First-principles data

When TaSe2 [R-3m, no. 166] (applied [1-100]–[11-20] shear of +3.38%) is calculated with SOGGA, the computed band-gap energy is 0.00 eV. When unstrained TaSe2 (P63/mmc) is measured, the band gap is 0 eV (a metal, no gap).